Computed values

GGA-PBEsol run on BaCdF4 [Cmc2_1] finished: lowest optical phonon frequency at Γ (imaginary shown as negative) = 58.26 cm-1, ε∞ (isotropic average) = 2.541, orientationally averaged refractive index in the long-wavelength limit = 1.594
GGA-PBEsol run on ordered Al1.5Ga0.5SSe2 [Cm] finished: ε∞ (isotropic average) = 5.113, orientationally averaged refractive index in the long-wavelength limit = 2.261
GGA-PBEsol run on CsAuZrF6 [C2], on the lattice of CsInZrF6 (remark: without LO-TO splitting) finished: ω_max(Γ) = 568 cm-1
HSE run on Cd2MgS3 [P63mc] finished: lowest optical phonon frequency at Γ (imaginary shown as negative) = 28.76 cm-1
optB88-vdW run on orthorhombic TiPd martensite finished: average volume per atom = 16 Å³ per atom; vs experimental value: TiPd (Pm-3m): volume = 16.08 Å³/atom (diffraction)
r2SCAN+D3(BJ)-ATM run on Mg2Cu3As [R-3m] finished: computed VBM–CBM gap = 0.0 eV
DD-r2SCANH run on Li4OBrI [I4mm] finished: computed minimum direct band gap = 6.909 eV
rev-vdW-DF2 run on TaNS [R-3m] finished: computed minimum direct band gap = 0.702 eV
r²SCAN run on ZrPd2Sn [Fm-3m] finished: lowest optical phonon frequency at Γ (imaginary shown as negative) = 83.31 cm-1
HISS+SOC run on RbN3 [I4/mcm], on the lattice of CsN3 finished: computed minimum direct band gap = 5.730 eV
GGA-PBEsol run on SrSnS3 [Pnma] finished: heat of formation = -1.1 eV/atom
HSE run on CaBi2ZrO6 [R-3] finished: computed minimum direct band gap = 3.791 eV
r²SCAN run on Ga2AlN2P [Cm] finished: compression modulus = 148 GPa
r²SCAN run on HfSi5C4Ge2 [P3m1] (remark: without LO-TO splitting) finished: ω_max(Γ) = 872 cm-1
OFR2 run on ZrTe [P-6m2], -1.5% uniaxial strain along [11-20] finished: computed VBM–CBM gap = 0.0 eV
LDA run on ordered Ba3In0.5Ga0.5O5 [I-42m] finished: mean density of states in a window of roughly ±0.4 eV centred on EF = 1.088 states/eV per atom
HSE03 run on In3Bi2 [P-3m1] finished: average volume per atom = 33 Å³ per atom
r²SCAN run on Ti6MoWGe4 [C2/m] finished: mean density of states in a window of roughly ±0.4 eV centred on EF = 0.661 states/eV per atom
rSCAN run on Sc2HfAlC [P4/mmm] finished: mean density of states in a window of roughly ±0.4 eV centred on EF = 0.379 states/eV per atom
r²SCAN run on NaAuCdSiS2Se2 [P1], on the lattice of NaAgCdSiS2Se2 finished: static relative permittivity = 9
GGA-PBEsol run on YAgSeS [P3m1], +1% biaxial strain in the (0001) plane finished: lowest optical phonon frequency at Γ (imaginary shown as negative) = 15.63 cm-1, ε∞ (isotropic average) = 8.076, orientationally averaged refractive index in the long-wavelength limit = 2.842, extraordinary minus ordinary refractive index = -0.085
PBEsol+D3 run on SiSeS [I2_12_12_1] finished: mixing enthalpy with respect to I-42d SiS2 and I-42d SiSe2 = 5.548 meV per atom
PET-OMat-S (machine-learned potential) run on W2IrNi [Pmmm] (remark: without LO-TO splitting) finished: ω_max(Γ) = 234 cm-1
PET-OMAD-S (machine-learned potential) run on LaAgMgCd4 [P4/mmm] finished: average volume per atom = 24 Å³ per atom
HSE run on PbRuTeO6 [P312], +1% biaxial strain in the (0001) plane finished: relative change in the (0001) interplanar spacing = -1.064 %
LDA run on V4GaSnC2 [P-6m2] finished: heat of formation = -0.5 eV/atom
GGA-PBEsol run on ordered Si1.5Sn0.25Ge0.25C [Cm] finished: mean density of states in a window of roughly ±0.4 eV centred on EF = 0.154 states/eV per atom, polycrystalline shear modulus in the Voigt-Reuss-Hill approximation = 51.15 GPa, isotropic Young's modulus in the Voigt–Reuss–Hill (VRH) scheme = 132.7 GPa, highest Γ-point phonon frequency of the simulation cell = 895.5 cm-1, mixing enthalpy with respect to P3m1 Si3C2Sn and P3m1 Si3C2Ge = 1.782 meV per atom, Poisson's ratio (Hill) = 0.297
HSE run on ordered K0.5Na0.5PbBr3 [R3], +0.8% uniaxial strain along [1-100] finished: computed minimum direct band gap = 3.538 eV
GGA-PBEsol run on ordered In0.25Ga0.25Al0.5N [I-42m], +1.2% biaxial strain in the (001) plane (remark: without LO-TO splitting) finished: ω_max(Γ) = 651 cm-1
HSE run on wurtz-stannite Cu2CdSiSe4, +1% uniaxial strain along [010] finished: unit cell dimension a = 8.011 Å, unit-cell parameter b = 6.934 Å, cell length c = 6.585 Å, ρ = 5.298 g/cm^3, average nearest-neighbor distance = 2.372 Å, minimum first-shell distance around Se = 2.293 Å
r2SCAN+rVV10 run on PdPt2Te3Se3 [R3] finished: heat of formation = -0.4 eV/atom
SevenNet-0 (machine-learned potential) run on NbNi2Ga [P4/mmm] finished: heat of formation = -0.3 eV/atom